First-principles data

- Ag8Al [I4/mmm], -1.5% biaxial strain in the (110) plane: EAM (force field) volume per atom 16.9 Å³/atom
- CdMg3S4 [Pmm2]: SG4 static dielectric constant ε$_{0}$ 7.3
- iridium germanide (IrGe) [Pnma]: HISS DOS near E$_{F}$ (about ±0.4 eV) 0.369 states/eV per atom
- Hf$_{2}$TaSe$_{3}$Te$_{3}$ [P3m1], (0001) biaxial strain, ε = -1.5%: r2SCAN+D3(BJ) (remark: without LO-TO splitting) maximum zone-center phonon frequency (no LO-TO splitting) 236 1/cm
- HgZn3S2Te2 [P3m1]: PBEsol compression modulus 55 GPa
- WSCl$_{4}$ [P-1], at 1.5 GPa: HSE06+D3(BJ) theoretical bandgap energy 2.63 eV
- Ir2CuAl4 [R-3m]: LDA (remark: doubtful: it includes the strain energy of another functional's geometry) E$_{form}$ -0.71 eV/atom
- NiAs-type MgSe [P63/mmc]: SOGGA11-X theoretical smallest direct gap 5.218 eV; vs experiment: MgSe (zinc blende, F-43m): band gap 4.05 eV (300 K)
- ZnSbO2F [P21/m]: DD-r2SCANH+SOC theoretical smallest direct gap 5.042 eV
- 2H-AuAlO2 [P63/mmc]: HSE06 theoretical bandgap energy 1.78 eV
- rubidium sodium indium iodide (Rb$_{2}$NaInI$_{4}$) [P2/m]: PBEsol lowest optical phonon frequency at Γ (imaginary shown as negative) 22.80 1/cm, average electronic part of the relative permittivity 3.770, directionally averaged long-wavelength refractive index 1.942
- Sr2GeO4 [Ama2], -3% biaxial strain in the (010) plane, other dimensions held: rigid-ion Morse (force field) energy difference ΔE with respect to the unstrained lattice 15.05 meV atom⁻¹, average in-plane stress (σ$_{xx}$ + σ$_{yy}$)/2 (tensile > 0) -5.419 GPa
- GeO$_{2}$ [P1]: rigid-ion Morse (force field) volume per atom 22.4 Å³/atom; vs experiment: GeO2 (P42/mnm): volume 9.26 Å³/atom (diffraction)
- Li3Cl2At [Imm2]: rev-vdW-DF2 E$_{form}$ -1.70 eV/atom
- indium nickel bismuth antimonide (In$_{2}$Ni$_{2}$BiSb) [P-4m2]: PBEsol+DMFT maximum long-time d-shell magnetic moment in the paramagnetic phase 0.047 μ_B, largest unscreened (instantaneous) d-shell local moment 0.944 μ_B, quasi-particle mass in units of the bare band mass 1.170
- Ga2Al3Sb3As2 [Imm2]: PET-OMat-S (machine-learned potential) compression modulus 53 GPa